| formula | space group | system | theory | result | experiment |
|---|---|---|---|---|---|
| Ba6SbB3S12 | P21/c | - | vdW-DF2 | V/N 28 Å^3/atom | volume = 25.59 Å³/atom (293 K, diffraction) |
| InGaO3 II | - | - | B3LYP | lattice parameter a 3.344 Å; unit cell dimension c 12.173 Å | a = 3.31, c = 12.039 Å (database record of J. Inorg. Nucl. Chem. 30) |
| tetragonal spinel LiZnNbO4 | P4322 | - | r2SCANh | optical permittivity ε_opt 4.00 | - |
| CaC2-type LuC2 | - | - | r2SCAN+rVV10 | cohesion energy 7.01 eV/atom | - |
| double perovskite Ba2MgWO6 | - | - | LDA | highest phonon frequency as q → 0 including the nonanalytic term 825 cm^-1 | - |
| CrCl3 | C2/m | - | r2SCAN-L | magnetic moment per atom 0.8 Bohr magnetons per atom | CrCl3 (rhombohedral low-temperature phase, R-3): saturation moment per atom = 0.75 μB (in a saturating field, 2 K, magnetization) |
| Sc3CrO6 | R-3 | - | PBE+D3 | Cr spin moment 2.37 Bohr magnetons | - |
| rock-salt BaSe | Fm-3m | - | HSEsol | optical permittivity ε_opt 4.81 | electronic permittivity = 4.97 (rock-salt) |
| Na5Al3F14 | P4/mnc | - | r2SCAN+rVV10 | theoretical bandgap energy 7.8 eV | - |
| L12 LuPt3 | Pm-3m | - | AM05 | formation enthalpy -1.0 eV/atom | - |
| L21 Ni2TaAl | - | - | rev-vdW-DF2 | lattice parameter a 5.954 Å | a = 5.949 Å (Cu2MnAl type) |
| pyrite FeS2 | - | on the r2SCAN structure | diffusion Monte Carlo | cohesion energy 3.17 eV/atom | cohesive energy = 1152.1 kJ/mol (standard enthalpy of atomisation at 298 K) |
| ZnSb2O6 | P42/mnm | - | HSEsol | theoretical bandgap energy 3.0 eV | optical gap = 3.38 eV (the weak onset of a forbidden direct transition, at an unstated temperature, from a Tauc plot, on a single crystal) |
| monoclinic Li2ZrO3 | - | - | LAK | theoretical minimum vertical gap between the valence and conduction bands 4.58 eV | smallest direct gap = 5.5 eV (powder, UV-vis diffuse reflectance) |
| 1:2 ordered perovskite Ba3MgTa2O9 | - | - | r2SCAN | V/N 14 Å^3/atom | volume = 13.65 Å³/atom (diffraction) |
| C15 Laves phase CeIr2 | - | - | revTPSS | formation enthalpy -0.7 eV/atom | - |